First-principles data

AlGa2As2Sb (P3m1) was studied in HSE06, where its calculated E_g (direct) equals 0.691 eV.
C (Fd-3m) (+5.4% shear strain between [110] and [001]) was studied in PBEsol, where its calculated E_g (direct) equals 4.644 eV. In the lab, unstrained C (diamond, Fd-3m) shows a smallest direct gap of 7.4 eV (single crystal, 300 K, type IIa, optical).
Within PBE0@PBE, LuCs3Cl3Br3 (R3m) (external pressure of 0.5 GPa) is found to have a calculated E_g (direct) of 6.425 eV.
Within PBE0@PBE, Ga5P2As3 (Cm) is found to have a calculated E_g (direct) of 2.442 eV. Experiment gives GaAs0.6P0.4 (alloy, F-43m) a band gap of 1.91 eV (300 K).
Ag2TiWO6 (R3) was studied in LDA+U, where its calculated E_g (direct) equals 1.827 eV.
Within LDA, CdBaAsF (P4/nmm) (+2% uniaxial strain parallel to [001]) is found to have a calculated E_g (direct) of 0.925 eV.
PbGeO2 (P4/nmm) was studied in vdW-DF-cx, where its calculated E_g (direct) equals 1.594 eV.
Ti4CaSrPb2O12 (I4/mmm) (same cell size and shape as Ba2SrCaTi4O12) was studied in PBE0, where its calculated E_g (direct) equals 4.104 eV.
Within HSE06@PBE, CdCl2 (R-3m) is found to have a calculated E_g (direct) of 4.920 eV. Measurements on CdCl2 (R-3m) find a band gap of 6.4 eV (single crystal, near-normal-incidence reflectance).
Within HSE06, Cd3Be2S4Te (I-4m2) is found to have a calculated E_g (direct) of 1.793 eV.
AgSbO2 (C2/m) was studied in PBEsol, where its calculated E_g (direct) equals 1.750 eV.
β-Y2Si2O7 (C2/m) (biaxially strained by -3% in the (100) plane) was studied in HSE06@PBE, where its calculated E_g (direct) equals 6.571 eV.
cubic double perovskite TaYBa2O6 (-2% uniaxial strain parallel to [110]) was studied in HSE06@PBE, where its calculated E_g (direct) equals 5.052 eV. As measured, unstrained TaYBa2O6 (Fm-3m) has a band gap of 4.6 eV (powder, diffuse reflectance).
SnGeSi2O8 (Pm) (biaxially strained by +0.75% in the (001) plane) was studied in PBEsol, where its calculated E_g (direct) equals 2.210 eV.
Within r²SCANh, AlSc2N3 (Immm) (biaxially strained by +1.5% in the (001) plane) is found to have a calculated E_g (direct) of 2.849 eV.
Within rev-vdW-DF2, PbMgO2 (P4mm) is found to have a calculated E_g (direct) of 2.007 eV.